DFT results

| crystal | symmetry | case | measured | theory | remark | result |
|---|---|---|---|---|---|---|
| monoclinic C₉H₁₄I₆N₂O₄ | #4 | - | - | rVV10 | doubtful | hole mass (harmonic mean over directions) 3.127 m_e |
| cubic intermetallic Cu₂FeAl | #225 | - | - | AM05 | not the ground state | formation energy -0.03 eV/atom |
| AlB2-type CrB₂ | - | - | - | r2SCAN+SOC | - | magnetic moment 0.67 μB/atom |
| rhombohedral thallium chromium fluoride TlCrF₆ | #148 | - | - | PBEsol+SOC | - | largest spin moment on one atom 2.730 μB; largest orbital moment on one atom, in size 0.047 μB |
| monoclinic CaFeOSe | #4 | - | - | DFT-PBEsol | - | volume 18.1 Å³/atom |
| CaYCu2Sn2 | P-3m1 | - | - | DFT-r2SCAN | - | formation energy -0.57 eV/atom |
| tetragonal Pb₄MnSe₄Te | #82 | - | - | DFT-r2SCAN | - | volume 30.4 Å³/atom |
| orthorhombic ruthenium antimonide RuSb | #62 | +0.8% isotropic strain within the (010) plane | unstrained RuSb (Pnma): band gap 0 eV (a metal, no gap) | DFT-PBEsol | - | calculated band gap 0.00 eV |
| trigonal molybdenum chromium aluminum carbide MoCr₃Al₂C₂ | #156 | - | - | OFR2 | - | density of states within about 0.2 eV of the Fermi level 0.734 states/eV per atom |
| triclinic C₁₆H₁₅ | #2 | - | - | HSE06+D3(BJ) | doubtful: the cell isn't fully relaxed | calculated smallest direct gap 1.581 eV; hole mass (harmonic mean over directions) 2.121 m_e |
| trigonal PbAs₂O₆ | #162 | in the PbV₂O₆ lattice | - | rSCAN | - | hole mass (harmonic mean over directions) 0.628 m_e |
| orthorhombic lanthanum yttrium manganese silicide LaYMn₄Si₄ | #65 | - | - | HISS | - | density of states within about 0.2 eV of the Fermi level 0.267 states/eV per atom; spin polarisation near the Fermi level -39.37 %; largest spin moment on one atom 4.272 μB |